{"compound": "AlPtLaGe", "space_group": "Cmcm", "method": "TM", "remark": "doubtful: it includes the strain energy of another functional's geometry", "formation energy [eV per atom]": -1.01}
{"compound": "ZnInCsSe2", "space_group": "Cmme", "method": "PBEsol", "volume [Å³ per atom]": 32.7}
{"compound": "RhLiRbF6", "space_group": "P312", "method": "TASK", "total magnetic moment per atom [μ_B/atom]": 0.11}
{"compound": "Cr5RbS8", "space_group": "C2/m", "system": "(001) in-plane biaxial strain of +1.5%", "method": "PET-OMat-S (machine-learned potential)", "volume [Å³ per atom]": 19.5, "experiment": "unstrained Cr5RbS8 (C2/m): volume 18.40 Å³/atom (diffraction)"}
{"compound": "PAs3Te6", "space_group": "P21/m", "method": "PET-MAD-S 1.6 (machine-learned potential)", "volume [Å³ per atom]": 31.9}
{"compound": "Bi2NiRuTi2", "space_group": "I-42d", "system": "(001) in-plane biaxial strain of -0.8%", "method": "PET-MAD-S 1.6 (machine-learned potential)", "volume [Å³ per atom]": 19.0}
{"compound": "RhPbRbF6", "space_group": "F-43m", "system": "under 6 GPa pressure", "method": "HSE06", "calculated band gap [eV]": 4.36}
{"compound": "C4H9NO4Se", "space_group": "Pc", "system": "at 3 GPa", "method": "r2SCAN+D3(BJ)", "harmonic average of the effective mass of holes over crystal directions [m_e]": 1.521}